Simulation summary

r2SCAN+rVV10 predicts that Zr(CN2)2 (Pbcn) has a cell volume per atom of 15 Å³ per atom.
r2SCAN+rVV10 predicts that monoclinic SnSc2Au2S4 (Pm) has a cell volume per atom of 22 Å³ per atom.
r2SCAN+U gives monoclinic CoF3 (C2/c) a cell volume per atom of 14 Å³ per atom. Experiment gives CoF3 (R-3c) a volume of 12.09 Å³/atom (diffraction).
r2SCAN+U+rVV10 predicts that monoclinic CuO (C2/c) has a cell volume per atom of 10 Å³ per atom. As measured, CuO (Cc) has a volume of 10.16 Å³/atom (diffraction).
r2SCAN predicts that monoclinic Ca3SiSe5 (P21) has a cell volume per atom of 28 Å³ per atom.
r2SCAN predicts that kesterite-type ZnCu2GeS4 has a cell volume per atom of 19 Å³ per atom.
r2SCAN+rVV10 gives triclinic HgGe2Bi2 (P1) a cell volume per atom of 29 Å³ per atom.
r2SCANh gives orthorhombic TaCeN3 (Pnma) a cell volume per atom of 13 Å³ per atom.
r2SCAN+U predicts that monoclinic MnGeO5B (P21/c) has a cell volume per atom of 9 Å³ per atom.
r2SCAN+rVV10 predicts that tetragonal SnSe7 (I4/mmm) has a cell volume per atom of 23 Å³ per atom.
r2SCAN+rVV10 predicts that monoclinic Al2CuSbO6 (C2/m) has a cell volume per atom of 10 Å³ per atom.
r2SCAN gives cubic PtSi3 (Im-3) a cell volume per atom of 18 Å³ per atom.
r2SCAN gives tetragonal MnVC (P4/nmm) a cell volume per atom of 11 Å³ per atom.
r2SCAN gives tetragonal Nb2MgSi (P4bm) a cell volume per atom of 18 Å³ per atom.
rev-vdW-DF2 predicts that 1T-TiS2 (P-3m1) has a cell volume per atom of 19 Å³ per atom. In the lab, it shows a volume of 18.96 Å³/atom (diffraction).
r2SCAN+U predicts that orthorhombic Hf2NiSrO6 (Pmma) has a cell volume per atom of 13 Å³ per atom.